Calculated properties

O6 Pm1 Sb1 Ti1 [P312, trigonal] | r2SCAN | bulk modulus 155 GPa
HgCdSbCl [Pmma] | HSE06 | calculated least direct gap 1.80 eV | calculated band gap with spin-orbit coupling 1.54 eV
Hf1 Mn1 Si2 [Pbam, orthorhombic], ISPIN = 1 | r2SCAN | volume 14.0 Å³ per atom
Ti2PtAl3 [Cmmm], (131) surface | r2SCAN | surface energy 1.78 J/m²
Mn7SbO8(AsO4) [Imma] | r2SCAN+U | bulk modulus 135 GPa
Ge1 Mg2 N4 Si1 [Pmn2₁, orthorhombic] | r2SCAN+rVV10 | energy of formation -1.05 eV per atom
Ga8 Ni6 Zn1 [R3̄, rhombohedral] | r2SCAN | elongation of the equilibrium shape 1.12 | flatness of the equilibrium shape 1 | share of the equilibrium shape on its main form of face 43 % | mean surface energy of the equilibrium shape 1.50 J/m² | formation energy of a 5 nm particle -0.242 eV per atom | sphericity of the equilibrium shape 0.93
Bi4 In1 Se7 [P3m1, trigonal] | r2SCAN+rVV10 | net moment 0.00 μB per atom
Nb3 Ta2 [Fmmm, orthorhombic], point defect Bᵢ | r2SCAN | binding energy of one added B atom 0.14 eV | volume that one added B atom takes up 10.8 Å³ | change of the cell's net moment with one B atom added 0.00 μB
orthorhombic CaTiO₃, bands: hse06, direction: fastest, kelvin: 300, field: 100, length: 50 | ensemble Monte Carlo (on r2SCAN's valleys corrected by HSE06) (remark: with imaginary phonons left out) | drift velocity of electrons at 100 kV/cm 0.52 10⁷ cm/s | mean energy of electrons at 100 kV/cm 0.049 eV | mean velocity of electrons over their first 50 nm at 100 kV/cm 0.50 10⁷ cm/s | electron mobility along the field by Monte Carlo 77 cm²/(V s)
Cu1 La3 N3 [P4/mmm, tetragonal] | r2SCAN | density 6.99 g/cm³ | energy above competing phases 29 meV/atom | cohesive energy 5.58 eV/atom | states at Fermi level 0.20 per eV per atom
Cu3Au-type Mn₃Ge(110) | r2SCAN | work function 4.01 eV
As1 In2 Sb1 [P4̄m2, tetragonal], point defect Co_In | r2SCAN+rVV10, against HSE06's band edges | defect's acceptor level, above the valence-band top 0.10 eV | defect's deepest level, from the nearer band edge 0.04 eV
ThNi4B [P6/mmm], (10-12) surface, no spin | r2SCAN | surface energy 1.98 J/m²
Th2Pt2Au [P4/mbm], (201) surface | the study of adsorption in BEEF-vdW (on RPBE's structures) | spread of the adsorption energy of H over BEEF-vdW's ensemble 0.13 eV | spread of the adsorption energy of CO over BEEF-vdW's ensemble 0.17 eV | spread of the adsorption energy of H less that of CO over BEEF-vdW's ensemble 0.16 eV
Ag1 Cs2 Nb1 Se4(001) [Fddd, orthorhombic] | r2SCAN+rVV10 | ionization potential 4.61 eV
Bi3 Nb12 O36 Re1 [P1, triclinic] | HSE06 | calculated band gap 2.25 eV
C3 In2 N6 [R3̄c, rhombohedral], element: N | r2SCAN, with a core hole | mean N 1s binding energy with a core hole 396.55 eV | range of the N 1s binding energies over the sites 0.00 eV
Ba1 Ge3 O9 Sn1 [P6̄c2, hexagonal] | r2SCAN | energy of formation -2.09 eV per atom
In2 Mg3 Se6 [R3, rhombohedral], neutral point defect Va_Mg | r2SCAN+rVV10 | change of the net moment by a vacancy 0.00 μB
scheelite SrWO4 [I41/a] | PBEsol | energy of formation -2.71 eV per atom [measured: formation enthalpy = -1639 kJ/mol (298 K, Barin's thermochemical tables)]
CaFe2O4-type CdRh₂O₄ | r2SCAN | electronic permittivity by r2SCAN 9.37
Ge1 O5 Sn3 [P2₁, monoclinic] | r2SCAN for the defects, against the other code's G0W0 band edges | p-type doping limit above G0W0's valence-band top 1.02 eV
As2 K2 Si1 [Ibam, orthorhombic] | r2SCAN | volume 29.6 Å³ per atom